First-principles data

According to PET-OMat-S (machine-learned potential), Mo2N (I41/amd, #141) (ε_biax = +1% in the (110) plane) has a volume of 12.2 Å³/atom. Experimentally, unstrained Mo2N (I41/amd) has a volume of 11.76 Å³/atom (diffraction).

According to DFT-PBEsol, L10 NiFe (ε_biax = +0.5% in the (001) plane) has a volume of 10.8 Å³/atom. In the lab, unstrained NiFe (P4/mmm) shows a volume of 11.49 Å³/atom (diffraction).

At the PET-OMAD-S (machine-learned potential) level, MgZnO2 (R-3m) shows a volume of 9.5 Å³/atom.

According to DFT (LDA), Pb3SO6 (Cmcm, #63) has a volume of 17.1 Å³/atom. Measurements on Pb3SO6 (P21/m) find a volume of 16.23 Å³/atom (diffraction).

At the DFT-PBEsol level, BaZrGa6 (P4/mmm, #123) shows a volume of 20.2 Å³/atom.

At the optB88-vdW level, Cu2CdSnO4 (I4mm) (at 15 GPa) shows a volume of 11.3 Å³/atom.

According to PET-OMAD-S (machine-learned potential), Zr3Al (Pm-3n, #223) has a volume of 20.5 Å³/atom. As measured, Zr3Al (Pm-3m) has a volume of 21.18 Å³/atom (diffraction).

According to MACE-MPA-0 (machine-learned potential), monoclinic Rb2MoO4 (under uniaxial strain of +2% in the [100] direction) has a volume of 21.9 Å³/atom. Measurements on unstrained Rb2MoO4 (C2/m) find a volume of 20.24 Å³/atom (diffraction).